{"compound": "dizinc stannate", "space_group": "Pbam, No. 55", "system": "under biaxial strain of +0.5% in the (001) plane", "method": "DFT (r2SCAN)", "E_strain [meV/atom]": 0.458, "average in-plane stress (σ_xx + σ_yy)/2 (tensile > 0) [GPa]": 1.362}
{"compound": "HfSi3C2Ge2", "space_group": "P3m1", "method": "PET-OMat-S (machine-learned potential)", "remark": "doubtful: it includes the strain energy of another functional's geometry", "formation energy [eV per atom]": 0.08}
{"compound": "CdCu4O5", "space_group": "I-4m2", "method": "DFT-PBEsol", "mean atomic volume [Å3/atom]": 12.0}
{"compound": "HfZr3N4", "space_group": "Pm-3m", "method": "DFT (LDA)", "incompressibility [GPa]": 288}
{"compound": "Ti2MoCN2", "space_group": "Imm2, No. 44", "method": "DFT (LDA)", "remark": "doubtful: it includes the strain energy of another functional's geometry", "formation energy [eV per atom]": -1.33}
{"compound": "Ge2Sn", "space_group": "I4/mmm, No. 139", "method": "DFT (r2SCAN)", "density of electronic states g(E) within roughly 0.2 eV on either side of the Fermi level [states/eV per atom]": 0.501}
{"compound": "In3GaP4", "space_group": "Cm, No. 8", "system": "+1.5% biaxial strain parallel to (001), zero out-of-plane strain", "method": "DFT (r2SCAN)", "calculated band-gap energy [eV]": 0.73, "lab value": "In0.75Ga0.25P (P63mc): band gap = 1.6 eV (nanostructure, 10 K, photoluminescence assigned to band-to-band emission)"}
{"compound": "Ga3AlN4", "space_group": "Pm, No. 6", "system": "strained +4.5% in shear between [010] and [001]", "method": "DFT-PBEsol", "average nearest-neighbor distance [Å]": 1.915, "smallest first-neighbour distance of nitrogen [Å]": 1.895, "longest N bond length in the first coordination shell [Å]": 1.961}
{"compound": "2H-stannic sulfide", "space_group": "P-3m1, No. 164", "system": "under biaxial strain of +2% in the (0001) plane", "method": "r²SCAN+D3(BJ)", "calculated band-gap energy [eV]": 1.51, "lab value": "unstrained SnS2 (hexagonal, P-3m1): band gap = 2.22 eV (300 K)"}
{"compound": "Ta3FeAl2C", "space_group": "Fd-3m, No. 227", "method": "DFT-PBE", "mean atomic volume [Å3/atom]": 13.9}
{"compound": "CrFePtNi", "space_group": "Pmm2", "system": "+1.5% biaxial strain in the (100) plane", "method": "DFT-PBEsol", "mean atomic volume [Å3/atom]": 12.4}
{"compound": "SnSiO4", "space_group": "P2_1/c, No. 14", "method": "HSE06@PBE", "calculated band-gap energy [eV]": 3.98}